First-principles data

We ran r²SCAN on trigonal Rb3Ba7Ni5Ir5O30 (space group P3m1, no. 156) and found that its volume per atom is 13.5 Å³/atom.
We ran r²SCAN on monoclinic RbFeSiO4 (space group Cm, no. 8) and found that its volume per atom is 16.0 Å³/atom.
We ran r²SCAN on Ag2Zn2O5 (space group P2/c) and found that its volume per atom is 12.1 Å³/atom.
We ran r²SCAN+rVV10 on monoclinic TiSnWO7 (space group Cm, no. 8) and found that its volume per atom is 13.1 Å³/atom.
When Co3SnSi (space group P4/nmm) is calculated with r²SCAN, the volume per atom is 13.8 Å³/atom.
We ran r²SCAN+rVV10 on trigonal Cu2Te3 (space group P-3m1, no. 164) (ISPIN = 1) and found that its volume per atom is 23.3 Å³/atom.
When orthorhombic V2O5 (space group Cmm2, no. 35) is calculated with r²SCAN, the volume per atom is 12.5 Å³/atom. In experiments on V2O5 (Pmmn), the volume is 12.80 Å³/atom (292 K, diffraction).
When rhombohedral Co4Sn (space group R-3m, no. 166) is calculated with r²SCAN, the volume per atom is 12.8 Å³/atom.
When orthorhombic CaYPt2 (space group Cmcm, no. 63) is calculated with revTPSS, the volume per atom is 22.4 Å³/atom.
When trigonal TaVC (space group P3m1, no. 156) is calculated with r²SCAN, the volume per atom is 12.4 Å³/atom.
When orthorhombic La2BN3 (space group Pmmn, no. 59) is calculated with r²SCAN, the volume per atom is 16.6 Å³/atom.
When CaNb6Ga (space group Cmcm) is calculated with r²SCAN, the volume per atom is 19.9 Å³/atom.
When monoclinic HfO(NO3)2 (space group P21/m, no. 11) (ISPIN = 1) is calculated with r²SCAN+rVV10, the volume per atom is 14.1 Å³/atom.
When rhombohedral Li2Sc3AsS4 (space group R-3m, no. 166) is calculated with r²SCAN, the volume per atom is 19.9 Å³/atom.
We ran r²SCAN on tetragonal Ti5GeSb2 (space group I4/mcm, no. 140) and found that its volume per atom is 17.5 Å³/atom.
We ran r²SCAN+rVV10 on monoclinic RePdP2 (space group P21/m, no. 11) and found that its volume per atom is 14.7 Å³/atom.
We ran r²SCAN+rVV10 on rhombohedral Mg3Rh2Sb4 (space group R3, no. 146) and found that its volume per atom is 22.4 Å³/atom.
When triclinic Ni2MnGeO6 (space group P-1, no. 2) is calculated with r²SCAN+U, the volume per atom is 10.3 Å³/atom.
When orthorhombic Ga5BiP4 (space group Pmm2, no. 25) is calculated with r²SCAN+rVV10, the volume per atom is 21.6 Å³/atom.
We ran r²SCAN+U on tetragonal Ba2BiCoO5 (space group I4/mmm, no. 139) and found that its volume per atom is 15.8 Å³/atom.
We ran r²SCAN+rVV10 on InGaSe2 (space group Pm) and found that its volume per atom is 26.9 Å³/atom.
When tetragonal MgRh (space group P4/nmm, no. 129) (ISPIN = 1) is calculated with r²SCAN, the volume per atom is 16.5 Å³/atom. Experimentally, MgRh (Pm-3m) has a volume of 14.88 Å³/atom (diffraction).
We ran r²SCAN on Cu2HfO5 (space group P21) and found that its volume per atom is 10.7 Å³/atom.
When Zn4As2Se (space group C2) is calculated with r²SCAN+rVV10, the volume per atom is 20.5 Å³/atom.
When tetragonal Ti2SiN4 (space group P-4m2, no. 115) is calculated with r²SCAN, the volume per atom is 10.0 Å³/atom.
When monoclinic WNF (space group Cm, no. 8) is calculated with r²SCAN, the volume per atom is 11.9 Å³/atom.
We ran r²SCAN on orthorhombic ZrAu2Al2 (space group I222, no. 23) and found that its volume per atom is 18.2 Å³/atom.
We ran r²SCAN+U+rVV10 on BiGa3O6 (space group P212121) (no spin) and found that its volume per atom is 11.0 Å³/atom.
When orthorhombic CoGaAl (space group Cmcm, no. 63) is calculated with r²SCAN, the volume per atom is 13.7 Å³/atom.
When monoclinic ScS2 (space group P2/c, no. 13) is calculated with r²SCAN, the volume per atom is 22.2 Å³/atom.
When orthorhombic PaTiN3 (space group Pnma, no. 62) is calculated with r²SCAN, the volume per atom is 11.8 Å³/atom.
When rhombohedral InAl(BO3)2 (space group R32, no. 155) is calculated with r²SCAN, the volume per atom is 9.2 Å³/atom.